Simulation summary

MS1 predicts that tetragonal PdPtAl2 (P4/mmm) has a ΔHf of -1.04 eV atom⁻¹.

LDA predicts that zinc selenide has a volume of 21.5 Å³ per atom. Experiment gives it a volume of 22.55 Å³/atom (diffraction).

r²SCAN gives orthorhombic Cu4NbTi (Immm) a lattice constant a of 4.249 Å, a b-axis length of 5.068 Å, a cell parameter along the c axis of 7.365 Å, a theoretical density of 8.269 g cm⁻³, a nearest-neighbor distance averaged over all atoms of 2.480 Å and a mean Nb–neighbor distance (14 nearest neighbors) of 2.730 Å.

r²SCAN predicts that orthorhombic WTaAs2 (Imm2) has a ΔHf of -0.25 eV atom⁻¹.

HSE06+BSE gives hexagonal magnesium cyanamide (P63/mmc) (applied [1-100]–[11-20] shear of +1.5%) an Eb^exc of the direct-exciton ground state of 1.182 eV and a n(589 nm) with excitonic effects of 1.897.

LDA predicts that cubic niobium monosulfide (Pm-3m) has a wavenumber of the lowest-lying optical phonon at the Brillouin zone centre (negative if imaginary) of -61.71 cm⁻¹.

TM gives tetragonal lithium orthoniobate (I4/mmm) (-1.5% biaxial strain parallel to (110)) a strain energy of 3.734 meV per atom and a mean biaxial stress (tension positive) of -4.001 GPa.

r²SCAN gives CdYZn4 (P6/mmm) (on the lattice of MgYZn4) an electrical resistivity at 300 K of 19.7 μΩ-cm.

r2SCAN+D3(BJ) predicts that Ti2HgCl4 (C2/m) (at 0.5 GPa) (remark: without LO-TO splitting) has a highest optical phonon frequency at Γ of 404 cm⁻¹.

GGA-PBEsol gives monoclinic YLa3Se8 (Cm) (remark: doubtful: the cell and its end members may not have kept one structure) a formation energy referenced to the C2/m phases of LaSe2 and YSe2 of 19.89 meV per atom.

HISS gives cubic AlCuAgIr (F-43m) an average DOS within approximately ±0.2 eV of the Fermi level of 0.269 states/eV per atom and a mean magnitude of the group velocity on the Fermi surface of 9.759 10⁵ m/s.

GGA-PBEsol gives CaLiScIn (F-43m) a bulk elastic modulus of 43 GPa.